DFT results

cubic antiperovskite Ca3GeO (Pm-3m, no. 221) | r2SCAN50 | computed largest energy gap near the Fermi level: 2.270 eV | computed occupied-unoccupied gap: 2.270 eV [experimental value: Ca3GeO (Imma): band gap 0.8 eV (powder, diffuse reflectance)]
Mg3Ga (Pm-3m), (111) surface, 7.5 Å film | PBEsol | surface formation energy: 0.65 J/m^2
Y6AsSe5 (C2/m, no. 12) | HSEsol | electronic density of states near the Fermi level (within about 0.4 eV): 0.394 states/eV per atom
Hf4C2SbAs (P-6m2), Nb substituting for Hf (site 1 of 2), 1 in 16 | rev-vdW-DF2 | electronic density of states near the Fermi level (within about 0.4 eV): 0.419 states/eV per atom